orthorhombic Ta$_{2}$LiRbO$_{6}$ (Pmm2) was studied in HSE06@PBE, where its calculated smallest direct gap equals 4.160 eV. Within DFT-PBEsol, cubic Mg$_{4}$TeO$_{7}$ (F$\bar{4}$3m) (-1.2% biaxial strain parallel to (001)) is found to have a calculated smallest direct gap of 0.716 eV. orthorhombic InBi$_{3}$O$_{4}$Se$_{2}$ (Amm2) was studied in DFT-PBEsol (remark: doubtful: the gap is so narrow that the bands may be crossed or inverted), where its calculated smallest direct gap equals 0.797 eV. monoclinic GaIn$_{2}$N$_{3}$ (Cc) was studied in HSE06@PBE, where its calculated smallest direct gap equals 0.996 eV. Within DFT-PBEsol, monoclinic MgSnSiGeN$_{4}$ (Cm) (-1% biaxial strain parallel to (001)) is found to have a calculated smallest direct gap of 1.527 eV. hexagonal CdS (P6$_{3}$mc) (at p = 1.5 GPa) was studied in AM05, where its calculated smallest direct gap equals 1.099 eV. In the lab, CdS (sphalerite, F-43m) at ambient pressure shows a band gap of 2.42 eV (298 K). Within rSCAN, hexagonal Ta$_{2}$SrBa$_{3}$O$_{9}$ (P6$_{3}$/mmc) is found to have a calculated smallest direct gap of 4.168 eV. monoclinic TiZr$_{2}$HfO$_{8}$ (Pm) was studied in HSE03, where its calculated smallest direct gap equals 4.885 eV. insoluble anhydrite (CaSO$_{4}$) was studied in optB88-vdW, where its calculated smallest direct gap equals 6.290 eV. Within WC, monoclinic SnSi$_{3}$O$_{8}$ (C2/m) ((100) in-plane biaxial strain of +1%, no out-of-plane cell relaxation) is found to have a calculated smallest direct gap of 2.619 eV. monoclinic ZnSnO$_{2}$ (P2$_{1}$/m) was studied in rVV10, where its calculated smallest direct gap equals 1.323 eV. Within DFT (LDA), tetragonal CuNa$_{2}$CsS$_{2}$ (P4mm) is found to have a calculated smallest direct gap of 0.535 eV. GeSi2N4 (Pm) (-2% uniaxial strain along [010]) was studied in HSE06+D3(BJ), where its calculated smallest direct gap equals 5.516 eV. monoclinic Sn$_{3}$Cd$_{3}$Cu$_{2}$O$_{8}$ (C2) was studied in DFT-r2SCAN, where its calculated smallest direct gap equals 0.947 eV. tetragonal Ti$_{2}$SrCaO$_{6}$ (P4/mmm) (at p = 6 GPa) was studied in DFT-r2SCAN, where its calculated smallest direct gap equals 2.642 eV. Within DFT-PBE, La4Ti3O12 (R-3) is found to have a calculated smallest direct gap of 2.999 eV. Experimentally, it has an optical gap of 3.9 eV (at an unstated temperature, from a diffuse-reflectance Tauc plot, on a powder). Within DFT-r2SCAN, tetragonal TaO$_{2}$Cl (P4/mmm) is found to have a calculated smallest direct gap of 2.587 eV. Within HSE06@PBE, rock-salt KCl (Fm-3m) (at 3 GPa) is found to have a calculated smallest direct gap of 6.911 eV. In the lab, KCl (rocksalt, Fm-3m) at ambient pressure shows a band gap of 8.4 eV. A freestanding sheet of ReMo$_{2}$NbS$_{8}$ was studied in DFT-HSE06, where its calculated smallest direct gap equals 1.711 eV. tetragonal Al$_{2}$AsSb (P$\bar{4}$m2) was studied in DFT-r2SCAN, where its calculated smallest direct gap equals 1.074 eV. Within rev-vdW-DF2, hexagonal MoSSe (P$\bar{6}$m2) (+2% uniaxial strain parallel to [11$\bar{2}$0]) is found to have a calculated smallest direct gap of 0.752 eV. Within r2SCAN+D3(BJ), cubic Hf$_{2}$LaKO$_{6}$ (Fm$\bar{3}$m) (at p = 12 GPa) is found to have a calculated smallest direct gap of 3.532 eV. Within GW (G0W0@PBE), rock-salt MgSe is found to have a calculated smallest direct gap of 3.710 eV. In the lab, MgSe (zinc blende, F-43m) shows a band gap of 4.05 eV (300 K). Within DFT-r2SCAN, monoclinic Mg$_{4}$Sb$_{2}$BrCl (P2/m) (remark: doubtful: the cells may differ in a second way, such as a distortion that only some of them made, so their differences needn't come from the stated change) is found to have a calculated smallest direct gap of 1.668 eV. rutile GeO2 (P42/mnm) (-2% biaxial strain in the (001) plane) was studied in HSE06@PBE, where its calculated smallest direct gap equals 3.164 eV. When unstrained GeO2 (rutile, P42/mnm) is measured, the band gap is 4.6 eV (single crystal, spectroscopic ellipsometry). Within HSE06@PBE, Ag2HCl (R-3m) is found to have a calculated smallest direct gap of 1.104 eV. Within GW (G0W0@PBE), wurtzite ZnSe (P6$_{3}$mc) is found to have a calculated smallest direct gap of 2.448 eV. Experimentally, it has a band gap of 2.8 eV (wurtzite, 0 K, direct). tetragonal BiNaS$_{2}$ (I4$_{1}$/amd) ((001) in-plane biaxial strain of +2%, no out-of-plane cell relaxation) was studied in DFT-PBEsol, where its calculated smallest direct gap equals 0.966 eV. As measured, BiNaS2 (alloy, Fm-3m) has a band gap of 1.4 eV (nanostructure, optical absorption). monoclinic ZrHfO$_{4}$ (Pc) (-1% uniaxial strain parallel to [100]) was studied in DFT-r2SCAN, where its calculated smallest direct gap equals 4.428 eV. BaHgF2Cl2 (R-3m) was studied in DFT-PBEsol, where its calculated smallest direct gap equals 2.384 eV. TiO$_{2}$-II was studied in GLLB-SC, where its calculated smallest direct gap equals 4.763 eV. Experiment gives TiO2 (anatase, I41/amd) a smallest direct gap of 3.5 eV. Within LAK, LiH4GaO4 (P2/m) is found to have a calculated smallest direct gap of 4.169 eV.